Simulation summary

At the PET-MAD-S 1.6+D3(BJ) (machine-learned potential) level, C6H22Br4N2Sn in P-1 shows an average volume per atom of 11.3 Å³ per atom.
At the SevenNet-l3i5 (machine-learned potential) level, Sc1 Ta3 in Fm-3m shows an aggregate compressional wave velocity V_P of 3.496 km/s, a speed of sound (shear waves, polycrystal) of 0.960 km/s and a θ_D from elastic constants of 122.1 K.
According to r²SCAN+SOC, Ba2LiAuIn4 in Amm2 (remark: doubtful: it includes the strain energy of another functional's geometry) has a formation enthalpy of -0.55 eV atom⁻¹.
According to DFT (LDA), YAu3B2 in P6/mmm (remark: doubtful: it includes the strain energy of another functional's geometry) has a formation enthalpy of 0.10 eV atom⁻¹.
At the DFT-PBEsol level, FeRh in Pmma (remark: not the ground state) shows a N(E) within ~0.2 eV of E_F of 1.567 states/eV per atom, a spin polarization around the Fermi energy of 29.88 % and a maximum spin magnetic moment on a single atom of 1.992 μ_B. Measurements on FeRh (CsCl type, Pm-3m) find an ordered moment of 3.3 μB (for Fe, antiferromagnetic state, low temperature, near-equiatomic).
According to MACE-MPA-0+D3(BJ) (machine-learned potential), Sb2 Se2 Te1 in R-3m (at 0.5 GPa) has an average volume per atom of 27.5 Å³ per atom. As measured, Sb2 Se2 Te1 (R3m) at ambient pressure has a volume of 28.79 Å³/atom (diffraction).
At the AM05 level, Ir1 Mg3 O6 in R-3 shows a formation enthalpy of -1.78 eV atom⁻¹.
At the HISS level, HfW3C2N2 in R-3m shows an average volume per atom of 10.5 Å³ per atom.
According to DFT-PBEsol, Ag1 Au1 In2 in P3m1 (at 2 GPa) has a N(E) within ~0.2 eV of E_F of 0.333 states/eV per atom.
According to DFT (LDA), CuAgN2C2O2 in P-1 (P-1 order with 0% unlike pairs) (remark: doubtful: it includes the strain energy of another functional's geometry) has an energy per atom referenced to the C2/m atomic arrangement of -36.79 meV atom⁻¹.
At the SevenNet-0 (machine-learned potential) level, Cs2AuP in Cmcm (remark: doubtful: it relaxed to a cell whose proportions differ from the given one's by over 8%) shows an average volume per atom of 36.5 Å³ per atom.
According to DFT (r2SCAN), Th3P4-type La3Te4 (-2% uniaxial strain along [110]) has a N(E) within ~0.4 eV of E_F of 0.770 states/eV per atom, an energy difference ΔE with respect to the unstrained lattice of 2.720 meV atom⁻¹ and a σ_uniaxial (tensile > 0) of -1.376 GPa.
At the PET-OMat-S (machine-learned potential) level, B2 Ga2 N1 P3 in P3m1 shows a lowest ω_opt(Γ) (< 0 if imaginary) of -227.6 1/cm.
According to r²SCAN+D4, Al1 As3 In4 Sb2 in Imm2 (remark: doubtful: it includes the strain energy of another functional's geometry) has a formation enthalpy of -0.31 eV atom⁻¹.
According to AM05, Nb2 S8 V1 W1 in Cmmm has a magnetic moment of 0.11 μB/atom.
At the OFR2 level, Zr6FeCd5 in Immm shows a N(E) within ~0.4 eV of E_F of 0.783 states/eV per atom.
According to DFT-PBEsol, Co7 W1 in I4/mmm has a formation enthalpy of 0.01 eV atom⁻¹.
At the DFT (r2SCAN) level, Al1 Fe5 Si4 in P4/mmm shows a computed electronic band gap of 0.00 eV.
At the hybrid DFT (HSE06) level, PbSnHgSe3 in P21/m shows an a of 8.792 angstrom, a b of 4.263 angstrom, a c-axis length of 9.803 angstrom, a mass per unit volume of 6.920 g/cm3, an average nearest-neighbor distance of 2.725 angstrom and a ∠(a, c) of the conventional cell of 94.26 deg.
According to hybrid DFT (HSE06), Fe2Co2Cu5Au3 in Cm (-1.5% biaxial strain in the (001) plane, other dimensions held) has a N(E) within ~0.4 eV of E_F of 0.260 states/eV per atom, a spin polarization around the Fermi energy of -15.91 % and a maximum spin magnetic moment on a single atom of 3.215 μ_B.
According to PET-OMat-S (machine-learned potential), La2 Ni17 in R-3m has a lowest ω_opt(Γ) (< 0 if imaginary) of 74.56 1/cm.
At the r²SCAN+D3(BJ) level, In4 Sb2 Se9 in Cm shows an average In-site bond length (6 nearest neighbors) of 2.795 angstrom.
At the HSE06+D3(BJ) level, HfSn4S8Se2 in C2/m (+3% biaxial strain in the (001) plane, other dimensions held) shows a computed min. direct gap of 1.733 eV.
At the DFT (LDA) level, Au1 Co1 Cu1 Ni2 in P4mm (+1.6% biaxial strain in the (001) plane) shows a computed electronic band gap of 0.00 eV.